Calculated properties

Crystal, Space group, Case, experiment, Functional, Remark, Cell volume per atom [Å³/atom]
cubic GaPbSc3, Pm-3m, -, -, DFT-PBEsol, -, 25.0
hexagonal SrTe, P6_3/mmc, under an applied pressure of 4.5 GPa, -, DFT-HSE06, -, 34.2
Al3PAs2, P63mc, -3% uniaxial strain along [1-100], -, GFN1-xTB (tight binding), -, 21.2
ZnCN2, R-3m, -, "ZnCN2 (I-42d): volume 13.16 Å³/atom (293 K, diffraction)", DFT-PBEsol, -, 10.5
orthorhombic AlAsBSb, Pmm2, +1.5% uniaxial strain parallel to [001], -, PET-OMat-S (machine-learned potential), -, 21.4
tetragonal ordered AlP0.75Sb0.25, I-42m, -, -, PET-OMat-S (machine-learned potential), -, 22.9
B2NP, Pmn21, -, -, DFT-r2SCAN, -, 8.6
MoSeTe, P-3m1, -, -, rVV10, -, 23.8
tetragonal ordered Ta0.5Nb0.5W0.5Mo0.5, I4/mmm, -1.5% equibiaxial strain in (001), -, DFT-r2SCAN, -, 16.4
trigonal Cd3Mg3SeTe5, P3m1, -, -, PET-MAD-S 1.6 (machine-learned potential), -, 33.2
cubic Ga4Mn, Im-3m, +2% equibiaxial strain in (001), -, DFT-HSE06, -, 18.7
orthorhombic AsIn2Sc4Te, Cmmm, -, -, HISS, -, 24.2
CaAl2Si2-type As2BaMg2, -, -, -, DFT-PBEsol, -, 26.4
tetragonal Al2MoNi, P4/mmm, -, -, SevenNet-l3i5 (machine-learned potential), doubtful: it relaxed to a cell whose proportions differ from the given one's by over 8%, 13.8
cubic F6GeSr, Fm-3m, -, -, DFT-r2SCAN, -, 18.6
hexagonal KLiSe, P-6m2, -, KLiSe (P4/nmm): volume 24.62 Å³/atom (diffraction), DFT-PBEsol, -, 25.2